Simulation summary

PBE run on PdBaF4 (I4/mcm), biaxially strained by -0.75% in the (110) plane finished: E_strained − E_unstrained = 0.796 meV per atom, ⟨σ_∥⟩ (tension positive) = -0.662 GPa
r2SCAN run on SnSSe (Cc), [010] axis strained uniaxially by +0.8% finished: longest Se bond length in the first coordination shell = 2.542 Å, mean transverse strain ε_trans = -0.196 %
optB88-vdW run on Au3Li2F6 (C2/m) (remark: doubtful: it relaxed to a cell whose proportions differ from the given one's by over 8%) finished: calculated band gap E_g = 0.00 eV
GFN1-xTB (tight binding) run on Ge3Si (R3m), biaxially strained by -2.25% in the (0001) plane finished: lowest q = 0 optical phonon frequency ν_opt (minus sign if imaginary) = 54.93 1/cm
PBE+U run on FeO (I-4m2), at 6 GPa finished: largest single-site spin moment (m_max) = 3.263 μ_B; vs expt.: FeO (Fm-3m): ordered moment 4.03 μB (for Fe, for the composition Fe₀.₉₉O, at 8 K, by neutron diffraction, on a powder)
PBEsol run on Li4NbO4 (I4/m), +0.5% biaxial strain in the (001) plane finished: strain perpendicular to the (001) plane = -0.431 %
PET-OMat-S (machine-learned potential) run on TiW2HfO8 (P2/m), biaxially strained by +2.4% in the (001) plane (remark: doubtful: it relaxed to a cell whose proportions differ from the given one's by over 8%) finished: E_strained − E_unstrained = 11.02 meV per atom, ⟨σ_∥⟩ (tension positive) = 6.144 GPa
PBE run on Ni3Pt3RuMn (P4mm), biaxially strained by +3% in the (001) plane finished: electronic DOS in a window of about ±0.2 eV centered on the Fermi energy = 1.232 states/eV per atom, spin polarization near E_F = -11.78 %, largest single-site spin moment (m_max) = 3.640 μ_B, E_strained − E_unstrained = 16.73 meV per atom, ⟨σ_∥⟩ (tension positive) = 6.125 GPa
r2SCAN run on CoAg2Cu (Pmm2), at 12 GPa finished: magnetization M = 0.46 μB per atom
GW (G0W0@PBE) run on AlGa2P3 (P3m1), lattice fixed to that of Ga2AlAs3 finished: calculated band gap E_g = 1.50 eV
r2SCAN+rVV10 run on PdPt3Ge2Si2 (Pm), biaxially strained by +1% in the (001) plane finished: calculated band gap E_g = 0.00 eV
r2SCAN run on Ta3Al4C6 (R-3m) finished: electronic DOS in a window of about ±0.4 eV centered on the Fermi energy = 0.195 states/eV per atom
PBEsol run on CrTiN2 (Pmm2), lattice fixed to that of TiWN2 finished: electronic DOS in a window of about ±0.2 eV centered on the Fermi energy = 0.225 states/eV per atom, average v_F = 2.003 10⁵ m/s
WC run on hcp Sn finished: calculated band gap E_g = 0.00 eV; vs expt.: Sn (α): band gap 0.0 eV (0 K, direct)
revPBE run on ReSSe (P-6m2) finished: electronic DOS in a window of about ±0.2 eV centered on the Fermi energy = 0.851 states/eV per atom
PBEsol run on α-quartz SiO2, biaxially strained by -2.4% in the (0001) plane finished: lowest q = 0 optical phonon frequency ν_opt (minus sign if imaginary) = 129.8 1/cm, orientationally averaged electronic relative permittivity ε_r,∞ = 2.545, long-wavelength index of refraction (isotropic average) = 1.595, signed birefringence (n_ε − n_ω) = 0.019; vs expt.: unstrained SiO2 (quartz (amethyst), P3121): size of the birefringence 0.009 (single crystal); unstrained SiO2 (quartz, P3121): refractive index 1.553 (at 589.3 nm, 293 K); unstrained SiO2 (α-quartz, P3121): electronic permittivity 2.4
PBE run on AlMn3C (Pm-3m), at 10 GPa finished: lattice parameter a = 3.749 Å, density = 6.423 g/cm^3, average nearest-neighbor distance ⟨d_NN⟩ = 2.030 Å, distance from aluminum to the closest atom in its first coordination shell = 2.651 Å, longest Al bond length in the first coordination shell = 2.651 Å, relative volume variation = -4.215 %; vs expt.: AlMn3C (cubic antiperovskite, Pm-3m) at ambient pressure: a = 3.856 Å
PBE run on MgZn2Se3 (P3m1) finished: mean atomic volume = 24.7 Å³/atom
r2SCAN run on NiPt2Co2Fe5 (P4/mmm) finished: magnetization M = 1.97 μB per atom
PBEsol run on AlGaMn6 (Cmmm), biaxially strained by +1.6% in the (001) plane finished: longest Ga bond length in the first coordination shell = 2.678 Å, strain perpendicular to the (001) plane = -0.850 %
PBEsol run on Ga2AsBi (P3m1) finished: elastic constant C44 = 22.49 GPa, VRH Poisson's ratio = 0.288, longitudinal sound velocity v_l (polycrystalline) = 3.670 km/s, v_t (polycrystal) = 2.002 km/s, θ_D^el = 221.2 K
r2SCAN+D3(BJ) run on SnHfS4 (P3m1) finished: reciprocal of the direction-averaged inverse hole effective mass = 0.938 m0
SevenNet-0 (machine-learned potential) run on HfZr3CN3 (P3m1), +2.25% shear strain between [1-100] and [0001] finished: E_strained − E_unstrained = 1.767 meV per atom, shearing stress = 2.024 GPa
PBE run on AlV4C3 MAX phase, biaxially strained by +4.5% in the (0001) plane finished: electronic DOS in a window of about ±0.4 eV centered on the Fermi energy = 0.577 states/eV per atom, E_strained − E_unstrained = 56.63 meV per atom, ⟨σ_∥⟩ (tension positive) = 18.04 GPa
LDA run on GeSiN2O (Cm), -0.5% biaxial strain in the (001) plane (remark: doubtful) finished: reciprocal of the direction-averaged inverse hole effective mass = 3.249 m0
PBE run on cuprite-type Ag2O (remark: doubtful: the gap is so narrow that the bands may be crossed or inverted) finished: calculated direct gap E_g,dir = 0.043 eV; vs expt.: band gap 1.46 eV
SevenNet-l3i5 (machine-learned potential) run on Ti5SSe5Te4 (P3m1) (remark: doubtful: it includes the strain energy of another functional's geometry) finished: formation energy per atom = -0.97 eV per atom
revPBE run on CuRh (P-6m2), ε_biax = +2% in the (0001) plane, all other strains zero finished: electronic DOS in a window of about ±0.2 eV centered on the Fermi energy = 1.354 states/eV per atom, average v_F = 2.794 10⁵ m/s, spin polarization near E_F = -21.77 %, largest single-site spin moment (m_max) = 0.296 μ_B
LDA run on BiTiPb2O6 (Fm-3m) finished: electronic DOS in a window of about ±0.2 eV centered on the Fermi energy = 0.199 states/eV per atom
WC run on NbBiO4 (Pnna), [100]–[010] shear strain: +1.5% finished: reciprocal of the direction-averaged inverse hole effective mass = 2.196 m0
HSE06@PBE run on HfPt2SSe5, sheet, +2% uniaxial strain along a shortest lattice vector finished: calculated band gap E_g = 1.38 eV
rigid-ion Morse (force field) run on Zn2MgO3 (Cc) finished: mean atomic volume = 11.8 Å³/atom